r2SCAN run on LiGeTaO₅ (P2₁/c, No. 14) finished: atomic volume = 12.6 Å³/atom [lab value: volume 12.50 Å³/atom (173 K, diffraction)]
r2SCAN+rVV10 run on KCdGeBr₅ (C2/c, No. 15) finished: atomic volume = 33.2 Å³/atom
r2SCAN run on Cr2PtN (Pmmn) finished: atomic volume = 11.7 Å³/atom
r2SCAN+rVV10 run on C15H14BrNO2 (P-1) finished: atomic volume = 9.6 Å³/atom